Computed values

Q: What does DFT (PBE) give for cubic SrCl2 (ε_biax = +1% in the (001) plane)?
A: The low-frequency dielectric constant is 9.0.
As measured, unstrained SrCl2 (Fm-3m) has a static permittivity of 9.19 (298 K).

Q: What does DFT (PBEsol) give for NiAs-type MoN (space group P6_3/mmc) (uniaxial [0001] strain of +1%, laterally clamped)?
A: The softest optical mode frequency at q = 0 (negative if unstable) is 114.2 cm^-1.

Q: What does DFT (PBEsol) give for tetragonal CdMg2Cu3P4 (space group P-42m)?
A: The volume per atom is 17.8 A^3/atom.

Q: What does PBE+U give for orthorhombic CrTmSi2O7 (space group Cmme)?
A: The enthalpy of formation is -3.16 eV per atom.

Task: estimate the DFT (PBEsol) result for orthorhombic FeB (space group Pnma) (ε_biax = -0.5% in the (001) plane).
Answer: net magnetization 0.55 μB/atom
Experimentally, unstrained FeB (Pnma) has a saturation moment per atom of 0.549 μB (powder, magnetometry).

Task: estimate the DFT (PBEsol) result for bcc Co (remark: doubtful: the cell is unstable against strain in DFT).
Answer: elastic constant C11 209.3 GPa, elastic constant C12 250.1 GPa and elastic constant C44 156.5 GPa

Task: estimate the DFT (PBEsol) result for InPS4 (space group I-4) (+3% uniaxial strain along [001]).
Answer: theoretical direct band gap 2.410 eV
Experimentally, unstrained InPS4 (I-4) has a band gap of 3.44 eV.

Task: estimate the WC result for orthorhombic Zn2PdPt (space group Pmmm) (ε_biax = -2% in the (001) plane).
Answer: theoretical electronic band gap 0.00 eV

Q: What does DFT (PBEsol) give for cubic AlIn (space group Pm-3m)?
A: The theoretical electronic band gap is 0.00 eV.

Task: estimate the DFT (PBEsol) result for zinc blende AlAs (space group F-43m) (ε_biax = -3% in the (001) plane) (remark: without LO-TO splitting).
Answer: top zone-centre optical mode 372 cm^-1
In experiments on unstrained AlAs (zinc blende, F-43m), the highest zone-centre phonon is 363 cm⁻¹ (Raman).

Q: What does DFT (PBEsol) give for monoclinic Pb6S3Se2Te (space group P2/m) (uniaxial strain ∥ [100]: -1%)?
A: The volume per atom is 27.8 A^3/atom.

Q: What does DFT (PBE) give for Ni3Cu5 (space group P2/m)?
A: The shortest Ni–neighbor distance in the first coordination shell is 2.515 Å and the longest Ni–neighbour distance in the first coordination sphere is 2.555 Å.

Q: What does DFT (PBEsol) give for trigonal Zr2W3Hf3C4 (space group P3m1) ((0001) in-plane biaxial strain of +3.6%, no out-of-plane cell relaxation)?
A: The average nearest-neighbor distance is 2.381 Å, the shortest Hf–neighbor distance in the first coordination shell is 2.230 Å and the longest Hf–neighbour distance in the first coordination sphere is 2.270 Å.

Task: estimate the DFT (PBEsol) result for tetragonal SnTi2PbO6 (space group P4mm).
Answer: bulk modulus B 72 GPa

Q: What does HSE06 hybrid DFT give for tetragonal ZrSrO3 (space group I4/mcm)?
A: The theoretical electronic band gap is 5.31 eV.

Task: estimate the optB88-vdW result for monoclinic Ge2Bi2Te5 (space group Cm).
Answer: volume per atom 34.8 A^3/atom

Q: What does PBE+D3(BJ) give for trigonal ZrTe2 (space group P-3m1) (P = 6 GPa)?
A: The softest optical mode frequency at q = 0 (negative if unstable) is 110.0 cm^-1.

Task: estimate the DFT (PBE) result for trigonal Al3Ir2Ti (space group P-3m1).
Answer: enthalpy of formation -0.46 eV per atom

Task: estimate the DFT-LDA result for a sheet of Pt2TiS2Se4 (-2% uniaxial strain along the shortest lattice vector).
Answer: directionally averaged hole effective mass (harmonic mean) 0.235 m_e

Task: estimate the PET-OMat-S (machine-learned potential) result for HfZrTi2W8 (space group P3m1).
Answer: volume per atom 18.0 A^3/atom

Q: What does DFT (PBE) give for InGa2AlO6 (space group R3) (-1% uniaxial strain along [0001])?
A: The mean transverse normal strain is 0.218 %.

Task: estimate the r2SCAN meta-GGA result for cubic In3Y (space group Pm-3m) (fixed YTl3 cell).
Answer: average nearest-neighbor distance 3.347 Å and mean bond length between the In site and its 12 nearest neighbours 3.347 Å

Task: estimate the DFT (PBEsol) result for orthorhombic AgCuKI3 (space group Pmm2) (remark: without LO-TO splitting).
Answer: top zone-centre optical mode 145 cm^-1

Q: What does GW (G0W0@LDA) give for GeZrO4 (space group Cmmm)?
A: The theoretical direct band gap is 3.068 eV.

Q: What does MACE-MPA-0+D3(BJ) (machine-learned potential) give for K2SeBr6 (space group Fm-3m) (-1% uniaxial strain along [111])?
A: The volume per atom is 32.0 A^3/atom.
Experiment gives unstrained K2SeBr6 (Fm-3m) a volume of 30.91 Å³/atom (diffraction).

Task: estimate the DFT (PBE) result for monoclinic CaBrCl (space group P2/m).
Answer: directionally averaged hole effective mass (harmonic mean) 2.123 m_e

Q: What does DFT (PBEsol) give for HfTaTiN3 (space group Imm2)?
A: The density of states within about 0.2 eV of the Fermi energy is 0.361 states/eV per atom.

Q: What does DFT-LDA give for WPt (space group P4/nmm)?
A: The volume per atom is 15.0 A^3/atom.

Q: What does DFT (PBEsol) give for alpha-AlF3 (space group R-3c)?
A: The average electron effective mass is 0.54 m_e.

Task: estimate the DFT (PBEsol) result for rhombohedral SmLuTe2 (space group R-3m).
Answer: density of states within about 0.2 eV of the Fermi energy 2.195 states/eV per atom, average vF 1.083 10⁵ m/s, spin polarization around the Fermi energy 82.55 % and highest spin magnetic moment among all atomic sites 5.585 Bohr magnetons

Q: What does r2SCAN meta-GGA give for rhombohedral Al4C2Sn (space group R3m) (remark: doubtful: it includes the strain energy of another functional's geometry)?
A: The enthalpy of formation is 0.05 eV per atom.

Q: What does DFT (PBEsol) give for orthorhombic TiBaO3 (ε_biax = -0.8% in the (001) plane)?
A: The low-frequency dielectric constant is 115.7.
Measurements on unstrained TiBaO3 (orthorhombic, Amm2) find a static permittivity of 800 (213 to 268 K, approximate, below 1e8 Hz).